Simulation summary

Crystal & Space group & System & Theory & Remark & Result & expt. \\
\hline
Al$_4$Ga$_4$P$_3$As$_5$ & Pm, no. 6 & uniaxially strained by +1.6% along [010], zero transverse strain & DFT-PBEsol & - & mean distance to the nearest neighbour 2.408 Å; shortest distance from P to its first shell of neighbours 2.372 Å; longest distance from P to its first shell of neighbours 2.409 Å & - \\
Rb2Li2AsBr & R3m & - & DFT-PBE & - & calculated band gap 0.33 eV & - \\
CGeSi4 & Imm2 & -3% uniaxial strain along [100] & DFT-PBEsol & - & longest distance from Ge to its first shell of neighbours 2.328 Å; mean transverse strain 0.846 % & - \\
molybdenum(VI) oxide & Pm$\bar{3}$m, no. 221 & - & BLYP+U & - & volume 14.3 Å³ per atom & MoO3 (Pnma): volume = 12.69 Å³/atom (diffraction) \\
MoWSSe$_3$ & Pmn2$_1$, no. 31 & (010) plane strained biaxially by +1%, remaining dimensions unchanged & GFN1-xTB (tight binding) & - & calculated band gap 0.79 eV & - \\
Cu$_2$NiCo & Imm2, no. 44 & uniaxial strain ε = +3% along [001] & revTPSS & - & density of states within about 0.2 eV of the Fermi level 0.638 states/eV per atom; mean Fermi velocity 3.764 10⁵ m/s; spin polarisation near the Fermi level -45.67 %; largest spin moment on one atom 1.720 μB & - \\
ordered Ge$_{0.75}$Si$_{0.25}$ & P6$_3$mc, no. 186 & -2.4% (0001) biaxial strain & GFN1-xTB (tight binding) & - & lowest optical phonon at the zone centre (negative if imaginary) 41.59 cm⁻¹ & - \\
In$_2$NSb & R3m, no. 160 & uniaxial strain ε = +1.5% along [11$\bar{2}$0] & PET-OMat-S (machine-learned potential) & - & energy relative to the unstrained cell 0.301 meV/atom; uniaxial stress, positive in tension 0.272 GPa & - \\
FeLiF$_3$ & Cmc2$_1$, no. 36 & (001) plane strained biaxially by +2.4%, remaining dimensions unchanged & DFT (LDA) & doubtful & energy relative to the unstrained cell 5.127 meV/atom & - \\
Bi$_2$Sb$_2$Se$_3$Te$_3$ & R3m, no. 160 & - & DFT (LDA) & - & calculated band gap 0.18 eV & - \\
Zr2CN & C2/m & -0.8% uniaxial strain along [010] & DFT (LDA) & - & density of states within about 0.4 eV of the Fermi level 0.286 states/eV per atom; energy relative to the unstrained cell 1.052 meV/atom; uniaxial stress, positive in tension -3.311 GPa & - \\
MoHfCAs & P3m1, no. 156 & - & PET-OMAD-S (machine-learned potential) & - & shear modulus (Hill average) 101.6 GPa; Young's modulus (Hill average) 259.1 GPa; elastic constant C11 294.1 GPa; elastic constant C12 108.3 GPa; elastic constant C13 143.7 GPa; elastic constant C33 372.8 GPa & - \\
CdPbSSe & Pmm2, no. 25 & - & hybrid DFT (HSE06) & - & calculated smallest direct gap 2.007 eV & - \\
ordered Sn$_{0.5}$Ge$_{0.5}$O$_2$ & Pnc2, no. 30 & (001) plane strained biaxially by +3%, remaining dimensions unchanged & revTPSS & - & hole mass (harmonic mean over directions) 1.911 m_e & - \\
GaAlSb2 & Cm & - & DFT-PBE & - & volume 30.0 Å³ per atom & - \\
zinc-blende cadmium sulphide & F$\bar{4}$3m, no. 216 & uniaxially strained by +2% along [111], zero transverse strain & hybrid DFT (HSE06) & - & calculated smallest direct gap 1.671 eV & unstrained CdS (sphalerite, F-43m): band gap = 2.42 eV (298 K) \\
K$_2$SbNbO$_6$ & P4/mmm, no. 123 & - & DFT-PBE & - & calculated smallest direct gap 1.425 eV & - \\
Pt$_5$Ca & P6/mmm, no. 191 & - & AM05 & - & density of states within about 0.2 eV of the Fermi level 0.579 states/eV per atom & - \\
ZnMgPI & P3m1, no. 156 & - & DFT (r2SCAN) & without LO-TO splitting & top optical phonon 389 cm⁻¹ & - \\
Hf$_2$SrCaO$_6$ & P4/mmm, no. 123 & - & DFT-PBEsol & - & calculated smallest direct gap 3.738 eV & - \\
PtS2 & P-3m1 & - & PBE+D3(BJ) & - & lattice constant a 3.580 Å; lattice constant c 4.664 Å; density 8.317 g/cm³; mean distance to the nearest neighbour 2.392 Å; shortest distance from Pt to another atom 2.392 Å & a = 3.543, c = 5.039 Å (diffraction), density = 7.85 g/cm³ (hexagonal, 298 K) \\
NiFe$_4$ & I4/mmm, no. 139 & - & PET-OMat-S (machine-learned potential) & - & volume 11.6 Å³ per atom & - \\
CuAu-type In$_{0.5}$Ga$_{0.5}$As & - & - & DFT-PBE & - & energy of formation -0.28 eV per atom & - \\
indium phosphide & - & uniaxial strain ε = -2% along [111] & PET-MAD-S 1.6+D3(BJ) (machine-learned potential) & - & lowest optical phonon at the zone centre (negative if imaginary) 300.6 cm⁻¹ & - \\